- GaInCuTe$_4$ (P222): PBEsol cell volume per atom 29.9 Å³ per atom
- AgZrSc$_4$ (P4/mmm), +1.6% biaxial strain in the (001) plane: PBEsol cell volume per atom 22.3 Å³ per atom
- tetragonal Mo$_2$N, +2.4% uniaxial strain along [110]: SCAN cell volume per atom 12.0 Å³ per atom; vs lab value: unstrained Mo2N (I41/amd): volume = 11.76 Å³/atom (diffraction)
- BiPd$_2$Te (P-6m2), -2.4% uniaxial strain along [1-100]: HSE06 cell volume per atom 21.8 Å³ per atom
- Ag$_3$Au$_2$Pt$_4$ (C2/m): r²SCAN cell volume per atom 16.3 Å³ per atom
- La$_8$As$_4$Sb$_3$P (I4/mmm): PET-OMat-S+D3(BJ) (machine-learned potential) cell volume per atom 30.4 Å³ per atom
- MnCrV$_4$ (P4/mmm), -1.2% biaxial strain in the (100) plane: r²SCAN cell volume per atom 12.2 Å³ per atom
- Al2InGa5As7Sb (Pm), +0.5% uniaxial strain along [001]: r²SCAN cell volume per atom 24.3 Å³ per atom
- tetragonal beta-Bi$_2$O$_3$: PET-OMat-S+D3(BJ) (machine-learned potential) cell volume per atom 16.9 Å³ per atom; vs lab value: volume = 16.88 Å³/atom (diffraction)
- SnSe (Pm-3m): WC cell volume per atom 23.4 Å³ per atom; vs lab value: SnSe (Fm-3m): volume = 27.27 Å³/atom (diffraction)
- Ga$_2$Au$_3$Ni$_3$ (Pmmm): PBEsol cell volume per atom 13.7 Å³ per atom
- rhombohedral ordered MgS₀.₂Se₀.₂Te₀.₆ (R3m), uniaxial strain ε = -1.2% along [1-100]: MACE-MPA-0+D3(BJ) (machine-learned potential) cell volume per atom 29.3 Å³ per atom